Calculated properties

r2SCAN run on Ni3Ga2Sb2 (space group C2/m, monoclinic) (remark: doubtful: it includes the strain energy of another functional's geometry) finished: formation energy from the elements = -0.21 eV atom⁻¹
PBE run on ordered W0.5Mo0.5N (space group P-6m2, hexagonal), (0001) plane strained biaxially by -2% (remark: without LO-TO splitting) finished: highest Γ-point phonon frequency = 503 cm⁻¹
HSEsol run on B1 lead sulphide finished: calculated band gap = 0.97 eV [experiment: band gap = 0.41 eV (direct)]
LDA run on WMo7 (space group P2/m), -2.4% biaxial strain in the (100) plane finished: maximum first-shell bond length around tungsten = 2.773 Å, lattice strain perpendicular to the (100) planes = 2.683 %
r2SCAN run on Li2PtC2 (space group P-3m1, trigonal), +0.5% [11-20] uniaxial strain (remark: doubtful) finished: a = 3.830 Å
rev-vdW-DF2 run on CrTaS4 (space group P-6m2, hexagonal) finished: frequency of the lowest Γ-point optical mode (negative values denote imaginary frequencies) = 28.01 cm⁻¹
r2SCAN+D4 run on BiSb3Te6 (space group Pm), -3% uniaxial strain along [010], other dimensions held finished: calculated band gap = 0.00 eV [experiment: unstrained BiSb3Te6 (alloy, R-3m): band gap = 0.17 eV (FTIR absorption edge)]
GLLB-SC run on aragonite CaCO3 (space group Pnma) finished: calculated band gap = 7.40 eV
LDA (VWN) run on EuZnS2 (space group R-3m, rhombohedral) finished: mean Fermi velocity ⟨vF⟩ = 1.403 10⁵ m/s, maximum local spin moment = 6.773 Bohr magnetons
LDA run on h-magnesia (space group P63/mmc, hexagonal) finished: ΔE relative to the B1 phase = 78.37 meV per atom
PBEsol run on Sr2ZrRuO6 (space group Amm2), at 2 GPa (remark: doubtful) finished: average DOS within approximately ±0.2 eV of the Fermi level = 0.411 states/eV per atom, maximum local spin moment = 0.539 Bohr magnetons
PW91 run on rutile stannic oxide (space group P42/mnm, tetragonal) finished: mean atomic volume = 12.6 Å^3/atom [experiment: volume = 11.92 Å³/atom (diffraction)]
PBEsol run on ordered SrHf0.5Ti0.5O3 (space group Pmm2, orthorhombic), (100) plane strained biaxially by -3% finished: a = 4.075 Å, b-axis lattice constant = 7.695 Å, c-axis lattice parameter = 3.936 Å, density ρ = 6.694 g cm⁻³, average distance from each atom to its closest neighbor = 2.071 Å, minimum distance from Hf to its nearest neighbors = 1.953 Å
PBE+D3(BJ) run on HfTaSi2O8 (space group C2/m), -1.5% biaxial strain in the (100) plane finished: mean atomic volume = 12.2 Å^3/atom
PBEsol run on Ba2SrTi3O9 (space group Cmmm, orthorhombic), (001) plane strained biaxially by +1% finished: maximum first-shell bond length around strontium = 2.819 Å, lattice strain perpendicular to the (001) planes = -0.647 %
PET-OMat-S (machine-learned potential) run on Ru3Fe2AlO9 (space group Cmmm) (remark: not the ground state; without LO-TO splitting) finished: highest Γ-point phonon frequency = 1124 cm⁻¹
PET-MAD-S 1.6+D3(BJ) (machine-learned potential) run on In2AlGaSSe3 (space group P3m1), +1.6% uniaxial strain along [1-100] finished: elastic strain energy = 1.511 meV per atom, stress along the uniaxial loading direction (positive for tension) = 1.153 GPa
rev-vdW-DF2 run on Ag3Zn (space group Pm-3m, cubic) finished: average DOS within approximately ±0.2 eV of the Fermi level = 0.270 states/eV per atom, mean Fermi velocity ⟨vF⟩ = 12.54 10⁵ m/s
PET-OMat-S+D3(BJ) (machine-learned potential) run on ordered Sc0.5In0.5N (space group P4/mmm, tetragonal), -0.75% [001] uniaxial strain finished: frequency of the lowest Γ-point optical mode (negative values denote imaginary frequencies) = 158.9 cm⁻¹
PBEsol run on ZrMoN2 (space group P-6m2) finished: formation energy from the elements = -1.07 eV atom⁻¹
PBE run on Si3CGe2 (space group Imm2, orthorhombic) finished: average DOS within approximately ±0.2 eV of the Fermi level = 0.083 states/eV per atom
PBE run on ordered Cd0.5Zn0.5Se0.5Te0.5 (space group P3m1, trigonal) finished: mean atomic volume = 29.4 Å^3/atom
PBE+D3(BJ) run on Au5HCl4 (space group I4/mmm) finished: formation energy from the elements = 0.04 eV atom⁻¹
PBEsol run on Zn3PSb (space group Pmm2) finished: average DOS within approximately ±0.2 eV of the Fermi level = 0.177 states/eV per atom
PBE run on BaPbTi2O6 (space group P4/mmm) finished: mean atomic volume = 12.8 Å^3/atom
PBE run on Ge3In2O6 (space group I4/mmm, tetragonal) (remark: doubtful: it includes the strain energy of another functional's geometry) finished: formation energy from the elements = -0.89 eV atom⁻¹
r2SCAN run on pyrite-type platinum diarsenide finished: bulk modulus K = 154 GPa [experiment: bulk modulus = 224 GPa (cubic pyrite, powder, synchrotron X-ray diffraction in diamond anvil cell)]
PBEsol run on ordered Ge1.5Si1.5N4 (space group P-6, hexagonal), (0001) plane strained biaxially by -1.5% finished: a = 7.716 Å, c-axis lattice parameter = 3.015 Å, density ρ = 4.425 g cm⁻³, average distance from each atom to its closest neighbor = 1.753 Å, minimum distance from Si to its nearest neighbors = 1.718 Å, maximum first-shell bond length around silicon = 1.750 Å
PET-MAD-S 1.6 (machine-learned potential) run on MoIn2B2 (space group Imm2) finished: frequency of the lowest Γ-point optical mode (negative values denote imaginary frequencies) = 78.50 cm⁻¹
PBEsol run on ScYAl2O6 (space group P-3m1, trigonal) finished: bulk modulus K = 195 GPa
PBEsol run on ordered Sc0.625Al0.375N (space group R-3m, rhombohedral), at 12 GPa finished: mean atomic volume = 9.6 Å^3/atom
r2SCAN run on orthorhombic Li2NiO2 finished: frequency of the lowest Γ-point optical mode (negative values denote imaginary frequencies) = 281.9 cm⁻¹